Simulation summary

| Crystal | Symmetry | System | measured | Method | Remark | Top optical phonon [cm-1] |
|---|---|---|---|---|---|---|
| TiSiC2 | P63mc | - | - | PET-OMAD-S (machine-learned potential) | without LO-TO splitting | 786 |
| orthorhombic perovskite potassium niobium oxide | - | [100] axis strained uniaxially by -2% | unstrained KNbO3 (orthorhombic perovskite, Amm2): highest zone-centre phonon = 602 cm⁻¹ (ceramic, 300 K, Raman scattering) | PBE | without LO-TO splitting | 635 |